Simulation summary

formula, symmetry, method, energy of formation [eV per atom], expt.
Cs2K2ZnBi2, "R-3m, rhombohedral", DFT-LDA, -0.4, -
TiMo2TaSi4, "Pmm2, orthorhombic", PET-OMAD-S (machine-learned potential), -0.4, -
V7Mo, "I4/mmm, tetragonal", HSE06 hybrid DFT, 0.0, -
Ga4TeSe2S, "Pm, monoclinic", HSE06+D3(BJ), -0.6, -
BaRhSbO6, P312, r2SCAN meta-GGA, -1.7, -
LuRu3B, Pm-3m, DFT-LDA, -0.3, -
AgCoP, F-43m, HSE06 hybrid DFT, 0.1, -
Au4SnSiS6, "Cm, monoclinic", SevenNet-0+D3(BJ) (machine-learned potential), -0.3, -
Cu2HgSnS4, I-42m, vdW-DF3-opt1, -0.4, -
cubic Ti2C, -, r2SCAN+SOC, -0.8, -
BaZrO3, "Cmmm, orthorhombic", r2SCAN+D3(BJ), -3.5, "BaZrO3 (cubic perovskite, Pm-3m): formation enthalpy = -1779 kJ/mol (powder, 298.15 K, bomb calorimetry)"
Rb2NaAuO, "P4/mmm, tetragonal", HSE06 hybrid DFT, -0.7, -